Calculated properties

In experiments on bulk WMoC2 (hexagonal, P-6m2), the band gap is 0 eV (a metal, no gap). Calculations on the (11-20) surface of WMoC2 [P-6m2] (7.2 Å film) with BLYP yield a calculated band gap of 0.00 eV.
With DFT-PBEsol, we obtain for the (110) surface of rock-salt ZrN [Fm-3m] (14.5 Å film) a surface energy of 2.89 J/m².
With DFT-r2SCAN, we obtain for δ′-dititanium nitride a density of states within about 0.4 eV of the Fermi level of 0.446 states/eV per atom.
With PBE+D3(BJ), we obtain for an ultrathin sheet of niobium diselenide (NbSe2) [P63/mmc] (N = 3 layers) a cleavage energy of 0.71 J/m².
Calculations on Al2Ga2ZnPt [R3m] with DFT-PBE yield a density of states within about 0.4 eV of the Fermi level of 0.320 states/eV per atom.
With DFT-PBE, we obtain for a (11-20) slab of HgBaO2 [R-3m] (6.3 Å thick layer) a mean distance to the nearest neighbour of 2.130 Å, a distance between the film's outermost nuclei of 3.941 Å and a shortest distance between two atoms of 1.974 Å.
Experimentally, BN (P-6m2) has an optical gap of 6.04 eV (deep-UV cryogenic micro-photoluminescence of the exciton). Calculations on BN [P-6m2] with DFT (LDA) yield a calculated widest gap near the Fermi level of 4.159 eV and a calculated gap between filled and empty levels of 4.159 eV.
With DFT-PBE, we obtain for NaLiY2Se4 [C2/m] a calculated widest gap near the Fermi level of 1.688 eV and a calculated gap between filled and empty levels of 1.688 eV.
With DFT-r2SCAN, we obtain for the point defect V_Mg^× in half-Heusler SnCuMg (supercell of 24 atoms) a mean outward shift of the defect site's first shell of neighbours of -0.007 Å and a largest shift of a host atom of 0.037 Å.
Calculations on a neutral S vacancy (site 2 of 4) in Hf3ZrS8 [P-3m1] (36-atom cell) with DFT-PBE (remark: doubtful: the moment doesn't fit the electron count, so bands are partly filled on this k-mesh) yield a calculated widest gap near the Fermi level of 0.787 eV and a calculated gap between filled and empty levels of 0.000 eV.
With GFN1-xTB (tight binding), we obtain for the point defect V_Si^× (site 6 of 7) in ordered Sn0.125Si0.875 [P3m1] (supercell of 32 atoms) a density of states within about 0.4 eV of the Fermi level of 0.256 states/eV per atom.
Calculations on In3Ag7Au2 [Amm2] with DFT-PBEsol yield a density of states within about 0.4 eV of the Fermi level of 0.253 states/eV per atom.
With PBE0, we obtain for ordered YScAl0.5In0.5N3 [Cm] a calculated band gap of 2.55 eV.
Calculations on the point defect Fe_V in VTa2B6 [R-3m] (1 in every 4 substituted) with PET-OMat-S (machine-learned potential) yield a substitution energy of 2.02 eV.
Calculations on the point defect S_Ge in ordered Si0.5Ge0.5 [P3m1] (1 in every 18 substituted) with DFT-HSE06 (remark: doubtful: the step to a band edge, which was taken from another method's bands, may not hold here) yield a calculated gap between filled and empty levels of 0.088 eV.
Calculations on a neutral Hf-on-Pt antisite in HfPtSe4 [P-3m1] (24-atom cell) with rev-vdW-DF2 yield a density of states within about 0.4 eV of the Fermi level of 0.141 states/eV per atom.
Calculations on AlGa2BNP3 [Pm] with DFT-PBEsol yield a formation energy of -0.39 eV per atom.
Calculations on a (001) slab of Ni4Co [C2/m] (15.7 Å thick layer) with DFT-PBEsol yield a mean distance to the nearest neighbour of 2.410 Å, a distance between the film's outermost nuclei of 14.42 Å and a shortest distance between two atoms of 2.363 Å.
With DFT-PBEsol, we obtain for the (010) surface of CoFe [Cmmm] (8.0 Å film) a mean distance to the nearest neighbour of 2.376 Å, a distance between the film's outermost nuclei of 6.081 Å and a shortest distance between two atoms of 2.340 Å.
Calculations on a neutral Li-on-Mg antisite (site 7 of 7) in LiMg14Sn [Amm2] (32-atom cell) with r²SCAN+rVV10 yield a density of states within about 0.4 eV of the Fermi level of 0.353 states/eV per atom.
Calculations on the (010) surface of NbWMo [Fmm2] (6.8 Å film) with DFT-PBEsol yield a work function of 4.77 eV.
With PET-OMat-S+D3(BJ) (machine-learned potential), we obtain for the point defect S_i^× in ordered AlSe0.5S0.5 [P-6m2] ((0001) biaxial strain ε = +1.5% (indexed on the ordered crystal's axes), 32 atoms per cell, elemental reference states) a formation energy of -1.13 eV.
With DFT (LDA), we obtain for the point defect Cl_O (3-fold site) in manganite (HMnO2) (1 in every 16 substituted) a net spin moment of the cell of 0.904 μB and a largest spin moment on one atom of 4.433 μB.
Calculations on the point defect Ga_Pb in Pb3La4 [I-43d] (1 in every 12 substituted) with rev-vdW-DF2 yield a density of states within about 0.4 eV of the Fermi level of 0.786 states/eV per atom.